Simulation summary

When triclinic Rh₂SbSe₈ in P1̄ is calculated with revPBE, the calculated band gap is 0.00 eV.
When a sheet of Hf2ZrS6 in C2/m (1 layer) is calculated with HSE06@PBE, the calculated band gap is 2.10 eV.
When a sheet of monoclinic In₃Se₂S in Cm (1L nanosheet) is calculated with HSE06@PBE, the calculated band gap is 2.40 eV.
When ZnGeO3 in C2/m is calculated with PBE+D3(BJ), the calculated band gap is 1.24 eV.
We ran GGA-PBE on the (001) surface of Hf2Ti3N5 in Immm (15.3 Å film) and found that its calculated band gap is 0.00 eV.
We ran rev-vdW-DF2 on orthorhombic Sn₂AsBr in Pmn2₁ and found that its calculated band gap is 0.27 eV.
We ran HSE06@PBE on the (110) facet of stishovite (SiO₂) (film thickness 8.8 Å) and found that its calculated band gap is 5.62 eV. In experiments on bulk SiO2 (P42/mnm), the optical gap is 8.75 eV (single crystal, 290 K, optical absorption threshold).
We ran HSEsol on the (112̄0) facet of rhombohedral ordered Cd₀.₅Hg₀.₅S₀.₅Se₀.₅ in R3m (film thickness 8.5 Å) and found that its calculated band gap is 1.82 eV.
When the (311) surface of NiCu2 in Fm-3m (11.4 Å film) is calculated with GGA-PBE, the calculated band gap is 0.00 eV.
When a sheet of monoclinic SnSSe in Cm (number of layers: 2) is calculated with GLLB-SC, the calculated band gap is 1.61 eV. Experimentally, SnSSe (alloy, P-3m1) has a band gap of 1.59 eV (nanostructure, diffuse reflectance).
We ran PBEsol+D3(BJ) on the (010) facet of monoclinic Sn₂SiGe₃ in Cm (4.2 Å film with H-terminated surfaces) and found that its calculated band gap is 1.70 eV.
When the (110) surface of beta-LiAl in Fd-3m (11.2 Å film) is calculated with WC, the calculated band gap is 0.00 eV. In the lab, bulk LiAl (NaTl type, Fd-3m) shows a band gap of 0 eV (metallic, no gap).